Simulation summary

| formula | space group | system | functional | remark | calculated bandgap energy [eV] | lab value |
|---|---|---|---|---|---|---|
| Ti4Cu3 | I4/mmm | in the Ti4Ag3 lattice | GGA-PBEsol | - | 0.00 | - |
| delafossite CuInO2 | R-3m | +3% [1-100]/[11-20] shear strain | HSE | doubtful: the k-points may have missed a band edge, or a crossing of bands | 1.69 | - |
| InGa2NAs2 | P3m1 | - | revTPSS | - | 0.00 | - |
| Tl2WBr6 | Fm-3m | biaxially strained by -1% in the (111) plane | r²SCAN | - | 0.00 | - |
| Ta2Au2C | R-3m | - | HSE | - | 0.00 | - |
| YWN3 | R3c | - | vdW-DF3-opt1 | - | 1.54 | - |
| HfSiO4 | F-43m | [110] axis strained uniaxially by +1.2% | GW (G₀W₀@PBE) | - | 7.04 | unstrained HfSiO4 (amorphous): band gap 6.0 eV |
| Pb4Cd2Te5Se | C2/m | - | optB88-vdW | - | 0.00 | - |
| Zr2NiGeSi | C2/m | biaxially strained by -2.4% in the (001) plane | HISS | - | 0.00 | - |
| AgInBi | R3m | - | GGA-PBEsol | - | 0.00 | - |
| Ta3NbSi2 | Cmcm | - | r²SCAN | - | 0.00 | - |
| C4H6N4O3S2 | P-1 | -0.5% biaxial strain in the (100) plane | DD-r2SCANH | - | 6.13 | - |
| HfZr2Mn3 | P-3m1 | FM ordering | r²SCAN | - | 0.00 | - |
| NbAs | Cmcm | - | HSE | - | 0.00 | NbAs (I41md): band gap 0 eV (a metal, no gap) |
| MnS2 | P-3m1 | - | HSE12s | - | 0.00 | MnS2 (Pa-3): band gap 2.0 eV (approximate value quoted from Zhou et al.) |
| SiC | P-3m1 | - | evGW@r2SCAN | doubtful | 2.14 | SiC (phase not stated): band gap 3.23 eV (one of several polytypes) |
| Ru2As2TeSe | P-1 | in the Fe2As2TeSe lattice | HSE | - | 1.72 | - |
| ZrTaSnS6 | Cm | (001)-plane biaxial strain: +1%, cell clamped out of plane | r2SCAN+D3(BJ) | - | 0.00 | - |
| Pb4CdTe5 | I4/mmm | biaxially strained by -1% in the (001) plane | HSE | - | 0.64 | - |
| W3MoSi2 | Fmm2 | +2% uniaxial deformation along [100], cell otherwise fixed | GGA-PBEsol | - | 0.00 | - |
| InGaPAs | Cm | +3% uniaxial deformation along [001], cell otherwise fixed | r²SCAN | - | 0.32 | - |
| Ag8Ge | I4/mmm | - | HSE12 | - | 0.00 | - |
| SiHBr3 | P63 | 8 GPa | vdW-DF2 | - | 3.63 | - |
| Si4H8N2S2 | C2/c | - | LDA | - | 2.76 | - |
| Pt2Ni3CuAl6 | Amm2 | - | HSE | - | 0.00 | - |
| ScTe | P63/mmc | (0001)-plane biaxial strain: +2%, cell clamped out of plane | HSE | - | 0.00 | - |
| MnCuCo4Sn2 | P4/mmm | - | LDA | - | 0.00 | - |
| Pb4SSeTe2 | C2 | - | GGA-PBEsol | doubtful: the cells may differ in a second way, such as a distortion that only some of them made, so their differences needn't come from the stated change | 0.23 | - |
| VCd3 | Pm-3m | -1.5% uniaxial strain along [110], other dimensions held | r²SCAN | not the ground state | 0.00 | - |
| CuO | R3m | biaxially strained by +2.4% in the (0001) plane | PBEsol+DMFT | - | 3.06 | - |
| GaAl2P3 | P3m1 | +1.6% uniaxial strain along [0001] | r²SCAN | - | 1.82 | - |
| Zr2Co3Ni | R-3m | biaxially strained by -0.75% in the (10-10) plane | HSE | - | 0.00 | - |